Simulation summary

With DFT (PBEsol), we obtain for As4La3P2Y3 in C2, #5 (+3% uniaxial strain parallel to [010]) a volume of 26 Å³/atom.
With HSE06 hybrid DFT, we obtain for Ca2O7Ta2 in C2/m, #12 a formation energy of -3.2 eV/atom.
Calculations on Cd2Nb2O7 in C2/m, #12 with DFT (PBEsol) yield a volume of 15 Å³/atom. In experiments on Cd2Nb2O7 (Fd-3m), the volume is 12.67 Å³/atom (diffraction).
With PET-OMat-S (machine-learned potential), we obtain for BiCs4Hg4Sb3Tl4 in R3m, #160 an elastic constant C11 of 22.29 GPa, an elastic constant C12 of 24.64 GPa, an elastic constant C13 of 8.10 GPa, an elastic constant C33 of 14.52 GPa and an elastic constant C44 of 4.76 GPa.
Calculations on CS2 in Pnma, #62 with r2SCAN+D3(BJ) yield a calculated smallest direct gap of 3.301 eV.
With DFT (PBEsol), we obtain for BaScGeF in P4/nmm (on the lattice of BaScSiF) a shear modulus (Hill average) of 23.70 GPa, a Young's modulus (Hill average) of 60.51 GPa, an elastic constant C11 of 92.34 GPa, an elastic constant C12 of 25.30 GPa, an elastic constant C13 of 33.52 GPa and an elastic constant C33 of 50.38 GPa.
With EAM (force field), we obtain for Cu3Ti2 in P4/nmm, #129 ([100], [001] shear strain component = +3.38%) an energy relative to the unstrained cell of 3.881 meV/atom and a shear stress of 2.588 GPa.
Calculations on UV2 in Fd-3m, #227 (+3% uniaxial strain parallel to [001]) with r2SCAN meta-GGA yield a density of states within about 0.2 eV of the Fermi level of 1.845 states/eV per atom, an energy relative to the unstrained cell of 7.229 meV/atom and a uniaxial stress, positive in tension of 4.791 GPa.
Calculations on CoPt3 in C2/m, #12 (magnetic ordering: 120° spiral) with DFT (PBEsol) yield a density of states within about 0.4 eV of the Fermi level of 1.342 states/eV per atom, a largest spin moment on one atom of 1.935 μB and an energy relative to the parallel start of 64.99 meV per Co atom. Experiment gives CoPt3 (Pm-3m) an ordered moment of 1.64 μB (for Co, polarized neutron diffraction).
With rev-vdW-DF2, we obtain for Se4SnW in P2/m, #10 a density of 7.137 g/cm³, a mean distance to the nearest neighbour of 2.580 Å, a lattice constant a of 5.799 Å, a lattice constant b of 3.586 Å, a lattice constant c of 6.930 Å and a β of the conventional cell of 93.13 °.
With r2SCAN+D3(BJ), we obtain for C10H6N2O4 in P-1, #2 (at a pressure of 3 GPa) a lowest optical phonon at the zone centre (negative if imaginary) of 63.25 cm⁻¹.
With DFT-LDA, we obtain for Ti2Co in I4/mcm a volume of 14 Å³/atom. Measurements on Ti2Co (Fd-3m) find a volume of 12.70 Å³/atom (diffraction).
Calculations on H6MgSr2 in P-3m1, #164 (+2% uniaxial strain parallel to [11-20]) with HSE06 hybrid DFT yield a calculated band gap of 3.6 eV.
Calculations on In3AlN2As2 in Pm (on the lattice of Ga3AlN2As2) with HSE06 hybrid DFT yield a density of states within about 0.2 eV of the Fermi level of 0.085 states/eV per atom.
With DFT (PBEsol), we obtain for O2Rb5RhS in P4/mmm, #123 (remark: doubtful) a mean electron effective mass of 3.70 m_e.
Calculations on Co3NbSi2 in P4/mmm, #123 with MS2 (remark: doubtful: it includes the strain energy of another functional's geometry) yield a formation energy of -0.4 eV/atom.
With DFT (PBEsol), we obtain for D019 Ti3Sn in P63/mmc a density of 6.274 g/cm³, a mean distance to the nearest neighbour of 2.883 Å, a lattice constant a of 5.839 Å, a lattice constant c of 4.703 Å and a mean distance from the Ti site to its 12 nearest neighbours of 2.904 Å. In the lab, it shows a density of 6 g/cm³ and a = 5.9 Å (Ni3Sn type).
Calculations on Nb4Ta5 in I4/mmm, #139 (+3% uniaxial strain parallel to [001]) with v2-sregTM yield a density of states within about 0.2 eV of the Fermi level of 1.426 states/eV per atom.
Calculations on Ge2Pt2Zn in P-3m1, #164 (at a pressure of 2 GPa) with HSE06 hybrid DFT yield a volume of 17 Å³/atom.
Calculations on BaSi7P10 in P1 with SCAN yield a hole mass (harmonic mean over directions) of 1.233 m_e.
With PET-OMat-S (machine-learned potential), we obtain for Al2CoNi in P21/m, #11 (remark: without LO-TO splitting) a highest zone-center phonon frequency of 371 cm-1.
With DFT-LDA, we obtain for C8H4As2 in P21/c, #14 (remark: doubtful) a density of states within about 0.4 eV of the Fermi level of 0.032 states/eV per atom.
Calculations on CPbY2 in P63/mmc, #194 (using the Y2SnC cell parameters) with DFT (PBEsol) yield a density of states within about 0.2 eV of the Fermi level of 0.410 states/eV per atom, a shear modulus (Hill average) of 52.34 GPa, a Young's modulus (Hill average) of 131.1 GPa, an elastic constant C11 of 161.2 GPa, an elastic constant C12 of 54.94 GPa and an elastic constant C13 of 49.68 GPa.
With DFT (PBEsol), we obtain for B2O6SrTl in R-3, #148 a volume of 13 Å³/atom.
With r2SCAN-L, we obtain for Ti3MoN4 in R-3m (+1% biaxial strain in the (0001) plane) a density of states within about 0.2 eV of the Fermi level of 0.497 states/eV per atom.
Calculations on Ti3Si in Fm-3m with AM05+SOC yield a net magnetic moment of 0.3 μB/atom.
Calculations on AlAu2InSSe3 in P1, #1 with DFT (PBEsol) yield an onset of strong absorption (10 per μm) of 2.235 eV, a reflectance at 589 nm of 35.08 %, a refractive index at 589 nm of 3.888, an extinction coefficient at 589 nm of 0.254, a refractive index at 193 nm of 1.590 and an extinction coefficient at 193 nm of 2.003.
Calculations on BSe in R3m, #160 with r2SCAN+rVV10 yield a shear modulus (Hill average) of 39.50 GPa, a Young's modulus (Hill average) of 94.69 GPa, an elastic constant C11 of 265.8 GPa, an elastic constant C12 of 40.36 GPa and an elastic constant C13 of 6.65 GPa.
With HSE06 hybrid DFT, we obtain for AgCu2Sb in P4/mmm, #123 a volume of 16 Å³/atom.
Calculations on CaIn4V2 in I4/mmm, #139 with r2SCAN+rVV10 (remark: not the ground state) yield a formation energy of -0.2 eV/atom.
With AM05, we obtain for BGaV2 in P63/mmc, #194 a density of states within about 0.2 eV of the Fermi level of 0.351 states/eV per atom.
With SevenNet-l3i5+D3(BJ) (machine-learned potential), we obtain for C16H11ClO in P1 a formation energy of -0.1 eV/atom.